Simulation summary

As measured, ScSb (Fm-3m) has a formation enthalpy of -1.161 eV/atom (298 K, direct synthesis calorimetry). According to DFT-r2SCAN, ScSb [P6₃/mmc] has a formation energy of -1.14 eV/atom.
At the DFT-r2SCAN level, Pt₂Co₄NiIr₃Al₁₀ [Cm] (remark: doubtful) shows a formation energy of -0.81 eV/atom.
According to r²SCAN+D3(BJ), Hf₄ZrS₁₀ [C2/m] has a formation energy of -1.89 eV/atom.
At the DFT-PBEsol level, CdHgS₂ [P3m1] shows a formation energy of -0.42 eV/atom.
According to DFT-PBEsol, SrLa₄Te₅ [I4/mmm] has a formation energy of -1.62 eV/atom.
At the DFT-r2SCAN level, In₃AlSbP₂As [Ima2] shows a formation energy of -0.34 eV/atom.
At the DFT-PBEsol level, Ir₂Ni₁₀CuAu₃ [Pmmm] shows a formation energy of 0.12 eV/atom.
At the r²SCAN+D3(BJ) level, Hf₃TiSe₈ [P2/m] shows a formation energy of -1.48 eV/atom.
According to DFT-HSE06, K2Pd3Te4 [Fmmm] has a formation energy of -0.81 eV/atom.
At the rVV10 level, an ultrathin sheet of CuAsF₅ [C2/c] (1 ML) (remark: not the ground state) shows a formation energy of -1.86 eV/atom.
According to DFT-HSE06, Ba₄Sn₂SiGe₉ [Cm] (remark: doubtful: it includes the strain energy of another functional's geometry) has a formation energy of -0.29 eV/atom.
According to optB86b-vdW, CaHf₂Ir₂ [I4/mmm] (remark: doubtful: it includes the strain energy of another functional's geometry) has a formation energy of -0.77 eV/atom.
According to DFT-r2SCAN, V₂Ti₂O₇ [P1̄] has a formation energy of -2.96 eV/atom.
At the DFT-HSE06 level, ZrNbMoIr [F4̄3m] shows a formation energy of -0.56 eV/atom.
At the r²SCAN+D3(BJ)-ATM level, Nb₄AlGeC₂ [P6̄m2] shows a formation energy of -0.62 eV/atom.
According to SG4, TaNb₃Mo₄ [P2/m] has a formation energy of -0.09 eV/atom.